{"formula": "tetragonal CsCuF4", "sg": "I4/mcm", "xc": "r²SCAN", "ε∞": 2.42}
{"formula": "defect chalcopyrite HgIn2Te4", "xc": "r²SCAN", "ε∞": 9.71, "measured": "HgIn2Te4 (defect stannite, I-42m): electronic permittivity 8.53 (single crystal, along c, 300 K, infrared reflectivity)"}
{"formula": "monoclinic LiNa3O6Ti2", "sg": "C2/c", "xc": "HSE", "ε∞": 3.73, "lowest optical phonon frequency ω_opt(Γ) [cm⁻¹]": 78, "ω_max(Γ) with LO–TO splitting [cm⁻¹]": 732}
{"formula": "trigonal AsLaO6Si", "sg": "P312", "xc": "r²SCAN", "ε∞": 3.59, "lowest optical phonon frequency ω_opt(Γ) [cm⁻¹]": 120, "ω_max(Γ) with LO–TO splitting [cm⁻¹]": 858, "mean polar phonon frequency [cm⁻¹]": 162}
{"formula": "monoclinic BiCdIO2", "sg": "P21/m", "xc": "r²SCAN", "ε∞": 5.23}
{"formula": "Ba3Lu4(PO4)6", "sg": "P21", "xc": "r²SCAN", "ε∞": 2.84, "lowest optical phonon frequency ω_opt(Γ) [cm⁻¹]": 40, "ω_max(Γ) with LO–TO splitting [cm⁻¹]": 1181}
{"formula": "alpha-LiMgN", "sg": "F-43m", "xc": "r²SCAN", "ε∞": 4.55, "lowest optical phonon frequency [cm⁻¹]": 450, "ω_max(Γ) with LO–TO splitting [cm⁻¹]": 661, "reciprocal effective permittivity for polarons (1/ε∞ − 1/ε0)": 0.116}
{"formula": "LiTlCdO3", "sg": "C2/m", "xc": "r²SCAN", "ε∞": 5.43, "lowest optical phonon frequency [cm⁻¹]": 35, "ω_max(Γ) with LO–TO splitting [cm⁻¹]": 505, "vibrational frequency of lithium moving in phase with its own copies [cm⁻¹]": 231}
{"formula": "monoclinic BiInLi2S4", "sg": "P2/c", "xc": "r²SCAN", "ε∞": 9.19, "lowest optical phonon frequency [cm⁻¹]": 50, "ω_max(Γ) with LO–TO splitting [cm⁻¹]": 328, "refractive index for light polarised along the slowest principal axis": 3.17, "mean Born effective charge Z* of indium [e]": 4.91}
{"formula": "orthorhombic LiN3Zr2", "sg": "Cmcm", "xc": "r²SCAN", "ε∞": 7.53, "lowest optical phonon frequency ω_opt(Γ) [cm⁻¹]": 156, "ω_max(Γ) with LO–TO splitting [cm⁻¹]": 865, "mean polar phonon frequency [cm⁻¹]": 305}
{"formula": "Ca2SbO3(OH)3", "sg": "P63cm", "xc": "r²SCAN", "ε∞": 2.91, "lowest optical phonon frequency ω_opt(Γ) [cm⁻¹]": 35, "ω_max(Γ) with LO–TO splitting [cm⁻¹]": 2996, "mean polar phonon frequency [cm⁻¹]": 325}
{"formula": "hexagonal N3Na", "sg": "P-6m2", "xc": "r²SCAN", "ε∞": 2.29, "lowest optical phonon frequency [cm⁻¹]": 89, "ω_max(Γ) with LO–TO splitting [cm⁻¹]": 2275, "reciprocal effective permittivity for polarons (1/ε∞ − 1/ε0)": 0.242, "measured": "N3Na (R-3m): electronic permittivity 2.2"}
{"formula": "NaLiZnTe2", "sg": "I-4m2", "xc": "r²SCAN", "ε∞": 6.08}
{"formula": "chlorosodalite (Al3ClNa4O12Si3)", "xc": "r²SCAN", "ε∞": 2.21, "lowest optical phonon frequency ω_opt(Γ) [cm⁻¹]": 79, "ω_max(Γ) with LO–TO splitting [cm⁻¹]": 1080, "mean polar phonon frequency [cm⁻¹]": 165}
{"formula": "monoclinic BiKO2", "sg": "C2/c", "xc": "HSE", "ε∞": 3.61, "lowest optical phonon frequency ω_opt(Γ) [cm⁻¹]": 62, "ω_max(Γ) with LO–TO splitting [cm⁻¹]": 612}
{"formula": "monoclinic Cd2IP3", "sg": "C2/c", "xc": "r²SCAN", "ε∞": 9.26}
{"formula": "triclinic CKNSe", "sg": "P-1", "xc": "r²SCAN", "ε∞": 2.80}
{"formula": "rhombohedral HgO3Ti", "sg": "R3c", "xc": "r²SCAN", "ε∞": 7.00, "lowest optical phonon frequency ω_opt(Γ) [cm⁻¹]": 65, "ω_max(Γ) with LO–TO splitting [cm⁻¹]": 768, "mean polar phonon frequency [cm⁻¹]": 142}
{"formula": "monoclinic F2O4SSn2", "sg": "C2/c", "xc": "r²SCAN", "ε∞": 3.52}
{"formula": "Cs2ZrI6", "sg": "Fm-3m", "xc": "r²SCAN", "ε∞": 3.92, "lowest optical phonon frequency [cm⁻¹]": 14, "ω_max(Γ) with LO–TO splitting [cm⁻¹]": 205, "refractive index for light polarised along the slowest principal axis": 1.98, "largest principal Born effective charge of Zr [e]": 4.70}
{"formula": "LiBiSe2", "sg": "I41/amd", "xc": "r²SCAN", "ε∞": 21.43, "lowest optical phonon frequency ω_opt(Γ) [cm⁻¹]": -40, "ω_max(Γ) with LO–TO splitting [cm⁻¹]": 236}
{"formula": "cubic Ba2O6UZn", "sg": "Fm-3m", "xc": "r²SCAN", "ε∞": 4.51, "lowest optical phonon frequency ω_opt(Γ) [cm⁻¹]": -23, "ω_max(Γ) with LO–TO splitting [cm⁻¹]": 743}
{"formula": "NaMgAs", "sg": "P4/nmm", "xc": "HSE", "ε∞": 6.84, "lowest optical phonon frequency ω_opt(Γ) [cm⁻¹]": 79, "ω_max(Γ) with LO–TO splitting [cm⁻¹]": 320}
{"formula": "hexagonal AgBaP", "sg": "P63/mmc", "xc": "r²SCAN", "ε∞": 10.77}
{"formula": "monoclinic Na2Se3Sn", "sg": "Cc", "xc": "r²SCAN", "ε∞": 4.52}
{"formula": "rhombohedral HfO3Pb", "sg": "R3m", "xc": "r²SCAN", "ε∞": 5.31, "lowest optical phonon frequency ω_opt(Γ) [cm⁻¹]": 77, "ω_max(Γ) with LO–TO splitting [cm⁻¹]": 668, "mean polar phonon frequency [cm⁻¹]": 104}
{"formula": "tetragonal Ba5K4O28W7", "sg": "P-4", "xc": "r²SCAN", "ε∞": 2.98, "lowest optical phonon frequency ω_opt(Γ) [cm⁻¹]": 22, "ω_max(Γ) with LO–TO splitting [cm⁻¹]": 942}
{"formula": "PbBi2O3(TeO3)", "sg": "Cmc21", "xc": "r²SCAN", "ε∞": 5.74, "lowest optical phonon frequency ω_opt(Γ) [cm⁻¹]": 32, "ω_max(Γ) with LO–TO splitting [cm⁻¹]": 704, "mean polar phonon frequency [cm⁻¹]": 75}
{"formula": "Cd(SCN)2", "sg": "P21/c", "xc": "r²SCAN", "ε∞": 3.75, "lowest optical phonon frequency ω_opt(Γ) [cm⁻¹]": 30, "ω_max(Γ) with LO–TO splitting [cm⁻¹]": 2117}
{"formula": "hexagonal BaO", "sg": "P63/mmc", "xc": "r²SCAN", "ε∞": 4.05, "lowest optical phonon frequency ω_opt(Γ) [cm⁻¹]": 43, "ω_max(Γ) with LO–TO splitting [cm⁻¹]": 421, "mean polar phonon frequency [cm⁻¹]": 126, "measured": "BaO (Fm-3m): electronic permittivity 3.83"}
{"formula": "rhombohedral In2MgSe4", "sg": "R-3m", "xc": "r²SCAN", "ε∞": 6.09, "lowest optical phonon frequency ω_opt(Γ) [cm⁻¹]": 25, "ω_max(Γ) with LO–TO splitting [cm⁻¹]": 287}
{"formula": "monoclinic As2Rh", "sg": "P21/c", "xc": "r²SCAN", "ε∞": 24.86, "lowest optical phonon frequency ω_opt(Γ) [cm⁻¹]": 103, "maximum vibrational wavenumber [cm⁻¹]": 299}